Crystal & Space group & System & Theory & Remark & Result & measured \\
\hline
ZrSn2PtSe8 & P2/m & at 2 GPa & HSE06+D3 & - & calculated smallest direct gap 0.925 eV & - \\
W3Ti2Si2C7 & R3m & -2% uniaxial strain along [0001] & PET-OMat-S (machine-learned potential) & - & cell volume per atom 12.3 Å³ per atom & - \\
P2SSe2 & C2/m & at 0.5 GPa & HSE06+D3(BJ) & - & calculated smallest direct gap 0.969 eV & - \\
Zr3Fe2Au & P4/mmm & - & PBEsol & - & electronic density of states near the Fermi level (within about 0.2 eV) 0.826 states/eV per atom; Voigt–Reuss–Hill shear modulus 47.94 GPa; Hill-averaged Young's modulus 130.7 GPa; C11 245.6 GPa; C12 89.11 GPa; C13 131.7 GPa & - \\
Pb3Hg2S2Te3 & Cm & -0.8% uniaxial strain along [010] & PBEsol & - & E(ε) − E(0) 0.252 meV atom⁻¹; uniaxial stress σ (positive in tension) -0.319 GPa & - \\
La2Pt8NiPd & P6/mmm & - & PBEsol & - & polycrystalline longitudinal elastic wave velocity vl 4.413 km s⁻¹; transverse sound velocity vt of the polycrystalline aggregate 2.280 km s⁻¹; Debye temperature from elastic constants 291.2 K & - \\
PtNiGeSi & Pm & - & SevenNet-0 (machine-learned potential) & without LO-TO splitting & highest-frequency Γ mode without LO–TO splitting 355 1/cm & - \\
NaLi3ZrSe2S2 & Cmm2 & - & PET-MAD-S 1.6+D3(BJ) (machine-learned potential) & - & frequency of the lowest Γ-point optical mode (negative values denote imaginary frequencies) 68.58 1/cm & - \\
Mg2LaAs2 & P-3m1 & +1.5% biaxial strain in the (0001) plane & PET-MAD-S 1.6 (machine-learned potential) & - & cell volume per atom 24.6 Å³ per atom & - \\
hafnium indium carbide MAX phase & - & -3% uniaxial strain along [1-100] & r2SCAN & - & cell volume per atom 17.2 Å³ per atom & - \\
Al2Ga3N3As2 & C2 & +3% biaxial strain in the (001) plane & AM05 & - & harmonic average of the effective mass of holes over crystal directions 0.678 m_e & - \\
In2Te3 & Cmc21 & - & HSE06+D3 & - & cell volume per atom 34.2 Å³ per atom & In2Te3 (F-43m): volume 35.18 Å³/atom (diffraction) \\
WMo2ReS8 & - & two-dimensional (2D) nanosheet, +1% uniaxial strain along a shortest lattice vector & PBEsol & - & electronic density of states near the Fermi level (within about 0.2 eV) 0.553 states/eV per atom; E(ε) − E(0) 0.173 meV atom⁻¹; uniaxial stress (tension positive) 0.370 N/m & - \\
Cs4RbLiO2Se & P4/mmm & - & PBEsol & - & cell volume per atom 33.6 Å³ per atom & - \\
GaSc4N5 & R-3m & - & PET-OMat-S (machine-learned potential) & - & C44 88.14 GPa; isotropic Poisson ratio (VRH) 0.269; polycrystalline longitudinal elastic wave velocity vl 8.486 km s⁻¹; transverse sound velocity vt of the polycrystalline aggregate 4.771 km s⁻¹; Debye temperature from elastic constants 706.8 K & - \\
Ti2N2S & Cmc21 & -1% uniaxial strain along [001] & r2SCAN & - & longest Ti–X distance (X = first-shell neighbor) 1.908 angstrom; average lateral strain 0.229 % & - \\